Computed values

Calculations on In7GaAsSb7 [R3m] (-1.2% uniaxial strain along [0001]) with PBE yield an average volume per atom of 34.7 Å³ per atom. Calculations on cubic barium titanate [Pm-3m] (uniaxial strain ∥ [001]: +1.5%) with PBE yield a direction-averaged hole mass m$_{h}$ (harmonic mean) of 1.144 mₑ, an E$_{strain}$ of 1.980 meV atom⁻¹ and a uniaxial stress (+ tensile, − compressive) of 3.140 GPa. With PBEsol, we obtain for rhombohedral yttrium orthoaluminate [R-3c] (remark: doubtful) a lowest zone-centre optic mode frequency (negative when imaginary) of 12.53 1/cm. Calculations on W3MoO12 [P4] (-3.6% biaxial strain in the (100) plane) with PBEsol yield an average volume per atom of 12.7 Å³ per atom. Calculations on monoclinic AsCd$_{2}$PTe$_{6}$ [Cm] (uniaxial strain ∥ [010]: +0.75%) with PBE+D3(BJ) yield an average volume per atom of 30.6 Å³ per atom. Calculations on tetragonal AgKNa$_{2}$O$_{2}$ [I4mm] with r2SCAN+D4 (remark: without LO-TO splitting) yield a highest phonon wavenumber at q = 0 (without LO–TO splitting) of 539 1/cm. With PET-OMat-S (machine-learned potential), we obtain for Ta2O5 [Pmmn] (+2.25% biaxial strain in the (001) plane) an average volume per atom of 14.7 Å³ per atom. Measurements on unstrained Ta2O5 (Pmmm) find a volume of 12.73 Å³/atom (diffraction). With PET-OMat-S (machine-learned potential), we obtain for cubic PtSiV$_{6}$ [Pm-3] (ε$_{biax}$ = -0.75% in the (001) plane) an E$_{strain}$ of 1.904 meV atom⁻¹ and a mean in-plane normal stress in the tension-positive convention of -3.134 GPa. With PBEsol, we obtain for orthorhombic HfO$_{6}$Sr$_{2}$Zr [Amm2] a formation energy from the elements of -3.42 eV/atom. Calculations on monoclinic GeHfSi$_{3}$Ti$_{3}$ [Pm] (ε$_{biax}$ = +0.8% in the (010) plane) with PET-OMAD-S (machine-learned potential) yield an E$_{strain}$ of 1.464 meV atom⁻¹ and a mean in-plane normal stress in the tension-positive convention of 1.901 GPa. With PBEsol, we obtain for tetragonal niobium phosphide [I4$_{1}$md] (ε$_{biax}$ = -0.75% in the (100) plane) an E$_{strain}$ of 1.903 meV atom⁻¹ and a mean in-plane normal stress in the tension-positive convention of -2.507 GPa. Calculations on an isolated sheet of MoO$_{4}$Ta (isotropic in-plane strain of -1.5%) with LDA+U yield an electronic DOS in a window of about ±0.2 eV centered on the Fermi energy of 0.318 states/eV per atom. With PBE, we obtain for Heusler Au$_{2}$InLu a formation energy from the elements of -0.66 eV/atom. With PBEsol, we obtain for trigonal AlGaN$_{2}$ [P3m1] (ε$_{biax}$ = -1.5% in the (0001) plane) (remark: without LO-TO splitting) a highest phonon wavenumber at q = 0 (without LO–TO splitting) of 713 1/cm. With r2SCAN+D3(BJ), we obtain for rhombohedral CdGaIn$_{3}$O$_{8}$Zn [R3m] a formation energy from the elements of -1.78 eV/atom. Calculations on an isolated sheet of niobium disulfide (isotropic in-plane strain of +3%) with PBEsol yield a workfunction of 6.18 eV. With r2SCAN+D3(BJ), we obtain for TaNbSeSTe2 [P3m1] (at 8 GPa) an average volume per atom of 21.1 Å³ per atom. Calculations on trigonal MoS$_{2}$Se$_{2}$W [P3m1] (shear strain of +1.2% between the [11-20] and [0001] directions) with PBE+D3(BJ) yield an E$_{strain}$ of 0.195 meV atom⁻¹ and a shear stress τ of 0.268 GPa. With PBEsol, we obtain for trigonal AlInLaN$_{3}$ [P3m1] a lowest zone-centre optic mode frequency (negative when imaginary) of 62.23 1/cm. With PBE+U, we obtain for MgCr2O4 [I41/amd] a net magnetic moment μ of 0.00 μB/atom. Calculations on monoclinic Al$_{2}$BGaN$_{4}$ [Cm] with PBE yield an average volume per atom of 9.8 Å³ per atom. Calculations on trigonal Cd$_{2}$CuO$_{4}$Zn [P3m1] with PBEsol (remark: doubtful: the run may have ended in a false, metastable or unconverged electronic or spin state) yield a net magnetic moment μ of 0.00 μB/atom. Calculations on trigonal Hf$_{3}$Se$_{6}$Te$_{4}$V$_{2}$ [P3m1] with vdW-DF (remark: doubtful: it includes the strain energy of another functional's geometry) yield a formation energy from the elements of -0.85 eV/atom. With PBE, we obtain for Dy2O2Te [I4/mmm] (+1.5% biaxial strain in the (001) plane) a unit cell dimension a of 4.011 Å, a c lattice constant of 12.56 Å, a theoretical density of 7.965 g cm⁻³, an average distance from each atom to its closest neighbor of 2.518 Å, a d$_{min}$(O–first shell) of 2.268 Å and a maximum distance from O to its first-shell neighbors of 2.268 Å. When unstrained Dy2O2Te (I4/mmm) is measured, a = 3.923, c = 12.403 Å (diffraction). Calculations on trigonal Al$_{10}$MoW [P312] with PBEsol yield a formation energy from the elements of -0.20 eV/atom. With PBEsol, we obtain for monoclinic PdPt$_{3}$Si$_{4}$ [Pm] (uniaxial strain ∥ [100]: -0.75%) an electronic DOS in a window of about ±0.2 eV centered on the Fermi energy of 0.231 states/eV per atom, an E$_{strain}$ of 0.404 meV atom⁻¹ and a uniaxial stress (+ tensile, − compressive) of -1.409 GPa. Calculations on tetragonal O$_{5}$SnW [I4mm] with HSE06@PBE yield a calculated bandgap of 4.03 eV. Calculations on hexagonal As$_{2}$Cl$_{2}$TaW [P-6m2] (P = 6 GPa) with optB88-vdW yield an average volume per atom of 17.9 Å³ per atom. Calculations on rhombohedral GaInO$_{3}$ [R3c] (ε$_{biax}$ = +1% in the (10-10) plane) with HSE06@PBE yield a calculated bandgap of 3.21 eV. Experimentally, unstrained GaInO3 (β-Ga2O3 type, C2/m) has a band gap of 3.3 eV (approximate). Calculations on tetragonal AsGaInP [P-4m2] (ε$_{biax}$ = -3.6% in the (110) plane) with GW (G0W0@PBE) yield a calculated E$_{g}$^dir of 0.847 eV. With GFN1-xTB (tight binding), we obtain for trigonal Ge$_{5}$Si$_{3}$ [P3m1] a lowest zone-centre optic mode frequency (negative when imaginary) of 47.54 1/cm. With PBE+D3(BJ), we obtain for rhombohedral Hf$_{3}$Te$_{4}$ [R-3m] an average volume per atom of 26.8 Å³ per atom.